Calculated properties

A neutral O vacancy (site 1 of 2) in Ga3AlO6 (R3) (40-atom cell) was studied in LDA, where its calculated largest energy gap near the Fermi level equals 2.351 eV and its calculated energy of the lowest unoccupied state relative to the highest occupied state equals 2.351 eV. Experiment gives Al0.5Ga1.5O3 (alloy, monoclinic beta, C2/m) a band gap of 5.15 eV (film, XPS energy loss onset).
triclinic Bi₃Sb₃SeTe₈ (P1, #1) was studied in HSE06, where its calculated largest energy gap near the Fermi level equals 0.394 eV and its calculated energy of the lowest unoccupied state relative to the highest occupied state equals 0.394 eV.
Within r²SCAN, monoclinic C₆Si₅Sn (Cm, #8) is found to have a calculated largest energy gap near the Fermi level of 2.382 eV and a calculated energy of the lowest unoccupied state relative to the highest occupied state of 2.382 eV.
Within revPBE, substitutional Zn on the B site in calcite-type lutetium borate (x_Zn = 16.7%) is found to have a calculated largest energy gap near the Fermi level of 4.714 eV and a calculated energy of the lowest unoccupied state relative to the highest occupied state of 0.000 eV.
The Hg_{Cd} defect in cubic CdF₈Sr₃ (Pm3̄m, #221) (1 of 4 replaced) was studied in HSE06@PBE, where its calculated largest energy gap near the Fermi level equals 5.905 eV and its calculated energy of the lowest unoccupied state relative to the highest occupied state equals 5.905 eV.
The Bi_{Te} defect (site 3 of 3) in trigonal ordered RbTe₀.₅S₀.₅ (P3, #143) (1 of 9 replaced) was studied in HSEsol (remark: doubtful), where its calculated largest energy gap near the Fermi level equals 0.811 eV.
rhombohedral AlLaO₃ was studied in r²SCAN, where its calculated largest energy gap near the Fermi level equals 4.398 eV and its calculated energy of the lowest unoccupied state relative to the highest occupied state equals 4.398 eV. When it is measured, the band gap is 5.6 eV (single crystal, optical measurement).
Within r²SCAN, the neutral v_{Sc} defect (site 1 of 3) in trigonal InN₆Sc₅ (P3̄m1, #164) (36-atom supercell) (remark: doubtful: the moment doesn't fit the electron count, so bands are partly filled on this k-mesh) is found to have a calculated largest energy gap near the Fermi level of 1.161 eV and a calculated energy of the lowest unoccupied state relative to the highest occupied state of 0.000 eV.